Simulation summary

| formula | space group | case | measured | method | volume [Å³/atom] |
|---|---|---|---|---|---|
| HfZrMo4 | F-43m | -2% uniaxial strain along [001] | - | CHGNet 0.3.0 (machine-learned potential) | 18.3 |
| Ge2CdZnO4 | Cm | - | - | MACE-MPA-0 (machine-learned potential) | 16.1 |
| ZrSiO4 | F-43m | - | ZrSiO4 (I41/amd): volume = 10.94 Å³/atom (diffraction) | DFT (PBEsol) | 23.3 |
| PbSi7C8 | P3m1 | - | - | DFT (PBEsol) | 11.2 |